DFT results

At the DFT (PBEsol) level, Ba2ScNbO6 in Amm2 (-3% biaxial strain in the (010) plane) (remark: doubtful) shows a hole effective mass (harmonic mean over directions) of 0.807 m0.

According to SevenNet-0 (machine-learned potential), Sr2IrO4 in P4/mmm has a volume of 17.0 Å³/atom. Measurements on Sr2IrO4 (I41/acd) find a volume of 13.89 Å³/atom (diffraction).

According to r2SCAN+rVV10, Pb3WO6 in Fm-3m (P = 3 GPa) has a calculated band gap E_g of 0.32 eV.

According to mBJ, CuGaTi2O6 in R3 (remark: doubtful) has an average electron effective mass of 4.10 m0.

At the rVV10 level, ZrNi2Si2 in I4/mmm shows a DOS near E_F (about ±0.2 eV) of 0.578 states/eV per atom.

At the DFT (PBEsol) level, MoMn3Se4 in P-43m (remark: doubtful) shows a formation enthalpy of -0.29 eV per atom.

At the r2SCAN meta-GGA level, Tl2NbBr2I4 in I4/mmm shows a crystallographic density D_x of 5.869 g/cm³, an avg. NN distance r_NN of 2.929 Å, a unit cell dimension a of 8.422 Å, a lattice parameter c of 9.327 Å and a ⟨d_NN⟩ (Tl site, 12-fold coordination) of 3.928 Å.

At the r2SCAN meta-GGA level, Ba2ScMoO6 in Fm-3m shows a DOS near E_F (about ±0.2 eV) of 0.313 states/eV per atom.

According to DFT (PBEsol), FeAu9Zn2 in P4/mmm has a magnetic moment per atom of 0.27 μ_B/atom.

According to r2SCAN meta-GGA, Co3Ni3Cu in Cm has a DOS near E_F (about ±0.2 eV) of 0.881 states/eV per atom, a spin polarization around the Fermi energy of -68.57 % and a largest local spin magnetic moment μ_spin of 1.973 Bohr magnetons.

At the DFT (PBEsol) level, Sr2IrPtGa4 in Amm2 (biaxially strained by -0.75% in the (001) plane) shows a DOS near E_F (about ±0.2 eV) of 0.460 states/eV per atom, an energy relative to the unstrained structure of 1.261 meV atom⁻¹ and a half-trace of the in-plane stress tensor (compression negative) of -1.166 GPa.

At the optPBE-vdW level, TlBiSTe in R3m shows a formation enthalpy of -0.42 eV per atom.

According to HISS, BaCaO2 in P4/mmm has an elastic stiffness constant C33 of 170.6 GPa, an elastic stiffness constant C44 of 51.14 GPa, a Poisson's ratio ν_H in the Hill approximation of 0.265, a longitudinal wave velocity of the polycrystalline aggregate of 5.779 km s⁻¹, a polycrystalline transverse sound velocity of 3.266 km s⁻¹ and an elastic-constant Debye temperature T_D of 413.9 K.

According to DFT (PBEsol), LaRu2FeO6 in R3 (biaxially strained by +1.2% in the (0001) plane) has a magnetic moment per atom of 0.30 μ_B/atom.

At the MEAM (force field) level, Co3Ni in P63/mmc (P = 8 GPa) shows an enthalpy with the P-6m2 phase taken as zero of -2.97 meV atom⁻¹.

At the MACE-MPA-0 (machine-learned potential) level, Mn7Sn in I4/mmm (remark: not the ground state) shows a min. optical phonon freq. at Γ (imag. as negative) of 71.55 cm⁻¹.

At the DFT (PBEsol) level, MnRu2Li in R-3m (at 3 GPa) shows a unit cell dimension a of 4.044 Å, a lattice parameter c of 9.888 Å, a crystallographic density D_x of 9.391 g/cm³, an avg. NN distance r_NN of 2.471 Å, a shortest bond length from Mn to its first coordination sphere of 2.471 Å and a maximum first-shell bond length around manganese of 2.476 Å.

At the EAM (force field) level, Ti2MoNi in P4/mmm shows a min. optical phonon freq. at Γ (imag. as negative) of 151.4 cm⁻¹.

At the PBEsol+D3(BJ) level, rock-salt NaF in Fm-3m (biaxially strained by +1.6% in the (001) plane) shows a calculated direct gap E_g,dir of 6.267 eV. In the lab, unstrained NaF (Fm-3m) shows a band gap of 11.5 eV.

According to TASK, BaPdS2 in Cmcm (biaxially strained by -2% in the (001) plane) has a calculated band gap E_g of 0.85 eV.

According to MACE-MPA-0 (machine-learned potential), CdCuO2 in I-42d has a volume of 14.2 Å³/atom.

At the rigid-ion Morse (force field) level, K2NiF4-type Sr2TiO4 (biaxially strained by +1.5% in the (001) plane) shows a volume of 14.1 Å³/atom. Measurements on unstrained Sr2TiO4 (I4/mmm) find a volume of 13.58 Å³/atom (diffraction).

At the HSE06+D3(BJ) level, Se2F in C2/m shows a calculated band gap E_g of 0.81 eV.

According to DFT (PBEsol), Sc3CuPd in P2/m has a DOS near E_F (about ±0.2 eV) of 1.013 states/eV per atom, a Voigt–Reuss–Hill shear modulus of 31.92 GPa, a polycrystalline Young's modulus (Hill) of 85.24 GPa, a Poisson's ratio ν_H in the Hill approximation of 0.335, a longitudinal wave velocity of the polycrystalline aggregate of 4.994 km s⁻¹ and a polycrystalline transverse sound velocity of 2.487 km s⁻¹.

At the DFT (PBEsol) level, Ir7Pd2 in P-62m (remark: without LO-TO splitting) shows a highest-frequency Γ mode without LO–TO splitting of 227 cm⁻¹.

According to DFT (PBEsol), B2 MgO has a volume of 9.1 Å³/atom. Experimentally, MgO (Fm-3m) has a volume of 9.34 Å³/atom (296 K, diffraction).

According to r2SCAN meta-GGA, Na3GaI4 in I4/mmm (uniaxial strain ∥ [110]: +3%) has a volume of 34.6 Å³/atom.

At the PET-OMat-S (machine-learned potential) level, BaSrZn6In in P3m1 shows a volume of 23.0 Å³/atom.

At the DFT (PBEsol) level, orthorhombic LaInO3 (biaxially strained by -1.2% in the (001) plane) shows a hole effective mass (harmonic mean over directions) of 1.002 m0, an energy relative to the unstrained structure of 3.009 meV atom⁻¹ and a half-trace of the in-plane stress tensor (compression negative) of -2.714 GPa.

According to DFT (PBEsol), HfZr3Ti4Ge4 in Amm2 has a volume of 17.5 Å³/atom.

According to rVV10, In2PbCl2Br2 in C2/m (biaxially strained by +2.4% in the (001) plane) (remark: doubtful) has a hole effective mass (harmonic mean over directions) of 0.718 m0.

According to DFT (PBEsol), KSbN2 in Fd-3m has a median optical excitation energy of 3.692 eV.